CH<sub>7</sub>N<sub>7</sub>O<sub>4</sub> (space group Pc), -1% (001) biaxial strain / HISS / theoretical band gap: 4.32 eV
lithium niobate (space group R3m) / DFT-HSE06 / theoretical band gap: 4.32 eV [experimental value: LiNbO3 (R3c): band gap = 4.0 eV (approximate value)]
Pt<sub>2</sub>MnTa (space group I4/mmm) / DFT (LDA) / theoretical band gap: 0.00 eV
TaNb3P8 (space group P1), +3.6% biaxial strain in the (001) plane / DFT-HSE06 / theoretical band gap: 0.00 eV
CoCaS<sub>2</sub>O<sub>8</sub> (space group C2/m), -0.5% strain applied along the [100] axis / GW (G₀W₀@HSE06) / theoretical band gap: 7.73 eV
Cu<sub>2</sub>MnMgN (space group P4/mmm) / DFT-HSE06 (remark: not the ground state) / theoretical band gap: 0.00 eV
ordered In<sub>0.5</sub>Ga<sub>0.5</sub>N (space group Cmmm) / DFT-r2SCAN / theoretical band gap: 0.00 eV [experimental value: In0.5Ga0.5N (alloy, wurtzite, P63mc): band gap = 1.75 eV (film, 295 K, optical absorption)]
CdPbSe<sub>2</sub> (space group P6<sub>3</sub>mc), -1.5% strain applied along the [11-20] axis / DFT-HSE06 / theoretical band gap: 1.54 eV
vacancy-ordered double perovskite Rb2SeBr6 (space group Fm-3m), +2.4% uniaxial strain along [111] / DFT-HSE06 / theoretical band gap: 2.70 eV
Sr6N2BiSb (space group Fm-3m) / DFT-HSE06 / theoretical band gap: 0.96 eV
Ti4ZnCd (space group Pmmn) / DFT-HSE06 / theoretical band gap: 0.00 eV
Sc4SSe5 (space group C2/m), +1.6% uniaxial strain along [100] / DFT-r2SCAN / theoretical band gap: 0.00 eV
AlSc<sub>3</sub>Zn<sub>2</sub>O<sub>8</sub> (space group R-3m), lattice parameters set to Zn<sub>2</sub>Ga<sub>3</sub>AlO<sub>8</sub> values / HSEsol / theoretical band gap: 5.44 eV
Al<sub>4</sub>GaInSb<sub>4</sub>As<sub>2</sub> (space group Cm) / mBJ / theoretical band gap: 0.72 eV
Cd<sub>2</sub>Pb<sub>3</sub>Se<sub>5</sub> (space group R-3m) / DFT-HSE06 / theoretical band gap: 0.89 eV
GaNi<sub>5</sub>Se<sub>2</sub> (space group I4/mmm), -3% biaxial (001) strain at constant perpendicular cell length / PBEsol+DMFT / theoretical band gap: 0.00 eV